Calculated properties

compound & space group & system & method & remark & result & experiment \\
\hline
NbCoGa & P-62m & - & SevenNet-0 (machine-learned potential) & doubtful: it relaxed to a cell whose proportions differ from the given one's by over 8% & bulk modulus 172 GPa & - \\
MgRuIn & Amm2, orthorhombic & (001) in-plane biaxial strain of -1.2% & PBEsol & - & volume 16.5 Å³ per atom & - \\
Ba$_{2}$Ag$_{2}$TiSe$_{4}$S & Cm, monoclinic & - & PBEsol & - & mean distance from the Ti site to its 6 nearest neighbours 2.570 Å & - \\
K$_{2}$TlNbO$_{4}$ & I$\bar{4}$2m, tetragonal & - & HSE06 & - & density 4.423 g/cm³; mean distance to the nearest neighbour 2.187 Å; lattice constant a 6.723 Å; lattice constant c 7.300 Å; mean distance from the K site to its 4 nearest neighbours 2.642 Å & - \\
PtCo$_{4}$Pd & P3m1, trigonal & - & r2SCAN & - & density of states within about 0.2 eV of the Fermi level 0.677 states/eV per atom; spin polarisation near the Fermi level -60.21 %; largest spin moment on one atom 2.089 μB & - \\
AsOF & Pnma, orthorhombic & - & rev-vdW-DF2 & - & volume 14.5 Å³ per atom & - \\
Ag$_{4}$SeO$_{5}$ & I4/m, tetragonal & - & PET-OMAD-S (machine-learned potential) & - & elastic constant C44 65.00 GPa; Poisson's ratio (Hill average) 0.337; longitudinal speed of sound in a polycrystal 4.852 km/s; transverse speed of sound in a polycrystal 2.406 km/s; elastic Debye temperature 347.0 K & - \\
C$_{5}$FeO$_{5}$ & C2/c, monoclinic & (001) in-plane biaxial strain of -2% & r2SCAN+rVV10 & - & energy relative to the unstrained cell 0.768 meV/atom; mean in-plane stress, positive in tension -0.448 GPa & - \\
SrMoPO$_{2}$ & P4/mmm, tetragonal & - & r2SCAN & - & density of states within about 0.2 eV of the Fermi level 0.306 states/eV per atom & - \\
Mo$_{5}$Ru$_{3}$Ni$_{2}$ & Cm, monoclinic & P = 10 GPa & HSE06 & - & density of states within about 0.2 eV of the Fermi level 0.628 states/eV per atom & - \\
Ba2Se3 & P-1 & - & PET-OMAD-S (machine-learned potential) & - & volume 33.2 Å³ per atom & - \\
HfCuIn & P-62m & +1.5% biaxial strain in the (0001) plane & PET-OMat-S (machine-learned potential) & - & energy relative to the unstrained cell 3.651 meV/atom; mean in-plane stress, positive in tension 1.550 GPa & - \\
Sr$_{2}$FeTaO$_{6}$ & P4/mmm, tetragonal & - & r2SCAN+SOC & - & density of states within about 0.2 eV of the Fermi level 0.144 states/eV per atom; largest orbital moment on one atom, in size 0.032 μB & - \\
Ta$_{4}$CoFe$_{3}$ & I4/mmm, tetragonal & - & MACE-MPA-0 (machine-learned potential) & - & volume 14.3 Å³ per atom & - \\
Y2Se3 & P-3m1 & +2.25% shear strain between [1-100] and [0001] & LDA & - & hole mass (harmonic mean over directions) 0.248 m_e; median energy of the optical transitions 4.263 eV; energy relative to the unstrained cell 1.663 meV/atom; shear stress 0.945 GPa & - \\
Li$_{2}$Ba$_{2}$SbBi & P$\bar{6}$m2, hexagonal & +4.5% shear deformation between [0001] and [11$\bar{2}$0] & PBEsol & doubtful & mean electron mass 0.32 electron masses & - \\
RuPt$_{5}$ & C2/m, monoclinic & P = 16 GPa & r2SCAN+rVV10 & - & density of states within about 0.2 eV of the Fermi level 1.294 states/eV per atom & - \\
LiFeI4 & P2/m & spins alternating (100) planes & MS1 & doubtful: it includes the strain energy of another functional's geometry & energy relative to the ferromagnetic start -9.35 meV per Fe atom & - \\
CuSiP$_{2}$ & I$\bar{4}$2d, tetragonal & -3.6% axial strain along [100] at fixed cross-section & HSE06 & - & calculated band gap 0.00 eV & - \\
Li2GeTe3 & Cc & - & PBEsol & - & mean electron mass 0.53 electron masses & - \\
KAuCdS$_{2}$ & P2/c, monoclinic & uniaxial strain ε = +0.5% along [100] & r2SCANh & - & calculated smallest direct gap 3.380 eV & - \\
TiTa6Nb2 & P-3m1 & - & PET-OMat-S (machine-learned potential) & - & volume 18.2 Å³ per atom & - \\
B2 TaMo & - & with the lattice vectors of MoW & HSE12s & - & calculated band gap 0.00 eV & - \\
strontium manganite & R$\bar{3}$c, rhombohedral & - & MS-B86bl & not the ground state & volume 11.3 Å³ per atom & SrMnO3 (P63/mmc): volume = 11.64 Å³/atom (diffraction) \\